Calculated properties

Zn₈Cd₂Se₃STe₆ (space group Pm, #6) by DFT (r2SCAN) => ρ 5.475 g cm⁻³, avg. NN distance rNN 2.538 angstrom, lattice constant a 7.334 angstrom, b 4.233 angstrom, c lattice constant 17.58 angstrom, β (conventional cell) 97.99 °
TaMoTiC₃ (space group C2/c, #15) by DFT (r2SCAN) => ρ 9.464 g cm⁻³, avg. NN distance rNN 2.174 angstrom, lattice constant a 5.367 angstrom, b 9.317 angstrom, c lattice constant 5.373 angstrom, β (conventional cell) 109.5 °
PdFe₃Sc₄ (space group Cmmm, #65) by DFT (r2SCAN) => ρ 5.469 g cm⁻³, avg. NN distance rNN 2.738 angstrom, lattice constant a 6.778 angstrom, b 12.43 angstrom, c lattice constant 3.270 angstrom, mean Fe-site bond distance (CN = 8) 2.824 angstrom
Ir₂P₅O₁₂ (space group C2/m, #12) by DFT (PBEsol) => ρ 4.870 g cm⁻³, avg. NN distance rNN 1.659 angstrom, lattice constant a 15.52 angstrom, b 5.286 angstrom, c lattice constant 6.441 angstrom, β (conventional cell) 109.3 °
NiCaO₂ (space group P4/mmm, #123) by DFT (r2SCAN) => ρ 4.776 g cm⁻³, avg. NN distance rNN 2.031 angstrom, lattice constant a 3.767 angstrom, c lattice constant 3.204 angstrom, mean Ni-site bond distance (CN = 4) 1.883 angstrom
BSe (space group Fm-3m) by r²SCAN+rVV10 => ρ 5.761 g cm⁻³, avg. NN distance rNN 2.348 angstrom, lattice constant a 4.695 angstrom, minimum B–neighbor distance d_min 2.348 angstrom
Co₃MoSi₂ (space group P4/mmm, #123) by DFT (r2SCAN) => ρ 8.133 g cm⁻³, avg. NN distance rNN 2.379 angstrom, lattice constant a 2.720 angstrom, c lattice constant 9.074 angstrom, average Co-site bond length (first coordination sphere) 2.531 angstrom
orthorhombic perovskite TiCdO₃ (space group Pnma, #62) by hybrid DFT (HSE06) => ρ 6.346 g cm⁻³, avg. NN distance rNN 2.016 angstrom, lattice constant a 5.411 angstrom, b 7.607 angstrom, c lattice constant 5.296 angstrom, mean Cd-site bond distance (CN = 8) 2.464 angstrom; vs experiment: density 6.32 g/cm³ (perovskite), a = 5.422, b = 7.62, c = 5.307 Å (295 K, neutron powder diffraction, on the paper's own axes)
Co₂YAs₂ (space group I4/mmm, #139) by DFT (PBEsol) => ρ 7.737 g cm⁻³, avg. NN distance rNN 2.450 angstrom, lattice constant a 3.937 angstrom, c lattice constant 9.876 angstrom, mean As-site bond distance (CN = 5) 2.352 angstrom
ZnKSbBr₂Cl₄ (space group C2, #5) by hybrid DFT (HSE06) => ρ 3.083 g cm⁻³, avg. NN distance rNN 2.616 angstrom, lattice constant a 6.896 angstrom, b 11.66 angstrom, c lattice constant 7.086 angstrom, β (conventional cell) 93.52 °
PdBa₃O₄ (space group R3̄c, #167) by DFT (r2SCAN) => ρ 6.372 g cm⁻³, avg. NN distance rNN 2.350 angstrom, lattice constant a 7.983 angstrom, c lattice constant 16.50 angstrom, mean Pd-site bond distance (CN = 3) 2.005 angstrom
gupeiite (Fe₃Si), ↑↓↑↓ spin stacking of (110) planes by DFT (PBEsol) => ρ 7.646 g cm⁻³, avg. NN distance rNN 2.398 angstrom; vs experiment: Fe3Si (D0_3, Fm-3m): density 7.25 g/cm³ (from lattice parameters)
PdCuIr₁₀ (space group P6̄m2, #187) by DFT (PBEsol) => ρ 20.71 g cm⁻³, avg. NN distance rNN 2.673 angstrom, lattice constant a 2.715 angstrom, c lattice constant 26.28 angstrom, mean Ir-site bond distance (CN = 12) 2.703 angstrom
FeCo2Rh (space group Pnma) by DFT (PBEsol) => ρ 9.995 g cm⁻³, avg. NN distance rNN 2.477 angstrom, lattice constant a 4.441 angstrom, b 4.107 angstrom, c lattice constant 10.08 angstrom, minimum Rh–neighbor distance d_min 2.499 angstrom
Zn3N2 (space group I4/mmm) by DFT (PBEsol) => ρ 6.462 g cm⁻³, avg. NN distance rNN 1.960 angstrom, lattice constant a 3.074 angstrom, c lattice constant 12.19 angstrom, average Zn-site bond length (first coordination sphere) 2.124 angstrom; vs experiment: Zn3N2 (cubic D5_3 type, Ia-3): density 6.22 g/cm³
NbCo4Mo5 (space group P4/mmm) by DFT (r2SCAN) => ρ 9.487 g cm⁻³, avg. NN distance rNN 2.625 angstrom, lattice constant a 3.132 angstrom, c lattice constant 14.43 angstrom, mean Co-site bond distance (CN = 8) 2.620 angstrom